We ran DFT (PBE) on GaAl4As3Sb2 in R3m, #160 and found that its formation energy from the elements is -0.3 eV per atom.
When moganite (SiO2) in C2/c is calculated with HSE06@PBE, the calculated electronic band gap is 7.6 eV. Measurements on SiO2 (quartz, P3121) find a band gap of 9.0 eV (approximate).
When an atomically thin sheet of 3R-tungsten(IV) sulfide (N = 2 layers) is calculated with PBE0@PBE (remark: doubtful), the ionization potential is 5.8 eV. When WS2 (R3m) is measured, the ionisation energy is 5.74 eV (film, 1 layer).
We ran r2SCAN meta-GGA on the (11-20) surface of HfMoN2 in P-6m2 (5.5 Å film) (remark: doubtful: it includes the strain energy of another functional's geometry) and found that its surface energy γ is 1.2 J/m^2.
We ran PBE+D3(BJ) on a neutral nitrogen-site vacancy in Ca2NF (calcium nitride fluoride) in R-3m, #166 (28-atom supercell, referenced to the pure elements) (remark: doubtful: it includes the strain energy of another functional's geometry) and found that its formation energy E_f is 3.7 eV.
We ran HSE06@PBE on the (010) surface of Al6As5P in Cm (6.0 Å film) and found that its calculated electronic band gap is 1.0 eV.
When MgCdZn2O4 in Amm2, #38 is calculated with DFT (PBEsol), the mean atomic volume is 13 Å3/atom.
When the (010) surface of IrNiSi2 in Pmc21 (17.9 Å film) is calculated with DFT (PBE), the electronic density of states near the Fermi level (within about 0.2 eV) is 0.330 states/eV per atom.